ordered Ga$_{0.5}$Al$_{0.5}$Sb (R3m) by r2SCAN+rVV10 -> atomic volume 28.9 Å³/atom
Hf3C2 (C2/m) by r2SCAN+rVV10 -> atomic volume 14.8 Å³/atom
NaBaCa (P4/nmm) by r2SCAN+rVV10 -> atomic volume 48.4 Å³/atom
orthorhombic antiperovskite Ba$_3$SiO by HSE06 hybrid DFT -> atomic volume 30.8 Å³/atom
zincblende LiF by r2SCAN meta-GGA -> atomic volume 9.9 Å³/atom; vs experiment: LiF (Fm-3m): volume 8.17 Å³/atom (diffraction)
VGdO$_3$ (Pnma) by r2SCAN meta-GGA -> atomic volume 11.5 Å³/atom
Ga$_2$Cu$_5$Pd (Pbam) by r2SCAN meta-GGA -> atomic volume 12.6 Å³/atom
Sn$_4$Cd$_8$Ge$_4$SbP$_{15}$ (P1) by r2SCANh -> atomic volume 24.3 Å³/atom
Bi$_6$Y$_{17}$LaO$_{36}$ (P1) by r2SCANh -> atomic volume 15.6 Å³/atom
Sc24In7SbS48 (R3) by r2SCANh -> atomic volume 21.5 Å³/atom
BeRh$_{31}$Mg$_{32}$Si$_{32}$ (Cm), non-spin-polarized by r2SCAN meta-GGA -> atomic volume 15.3 Å³/atom
TiAs$_2$O$_7$ (C2/c) by HSE06 hybrid DFT -> atomic volume 12.7 Å³/atom; vs experiment: volume 12.46 Å³/atom (298 K, diffraction)
Th$_2$K$_2$Se$_5$ (Cmcm) by r2SCAN+rVV10 -> atomic volume 32.4 Å³/atom
ZnCuAgGeTe$_4$ (I$\bar{4}$) by r2SCANh -> atomic volume 28.7 Å³/atom
WPb$_2$O$_5$ (C2/m) by r2SCAN+U -> atomic volume 17.6 Å³/atom
Sm3TaO7 (Cmcm) by HSE06 hybrid DFT -> atomic volume 14.0 Å³/atom
ordered Mg$_{0.5}$Cd$_{0.5}$Se (I$\bar{4}$2d) by r2SCAN+rVV10 -> atomic volume 27.2 Å³/atom
Sn$_2$Cd$_2$AsP$_3$ (C2) by r2SCAN+rVV10 -> atomic volume 25.9 Å³/atom
Ba$_3$O$_6$S (Cmc2$_1$) by r2SCAN meta-GGA -> atomic volume 19.8 Å³/atom
cubic Laves phase W$_2$Hf by r2SCAN meta-GGA -> atomic volume 18.1 Å³/atom; vs experiment: volume 18.08 Å³/atom (diffraction)
Ga$_3$IrY$_3$Ge$_2$ (P$\bar{6}$2m) by r2SCAN meta-GGA -> atomic volume 19.6 Å³/atom
CaMnSnO4 (Imma) by r2SCAN+U -> atomic volume 13.7 Å³/atom
ZrMn6Sn6 (P6/mmm) by r2SCAN meta-GGA -> atomic volume 18.8 Å³/atom
CuMnVO4 (Cmcm) by r2SCAN+U+rVV10 -> atomic volume 11.4 Å³/atom; vs experiment: volume 11.67 Å³/atom (293 K, diffraction)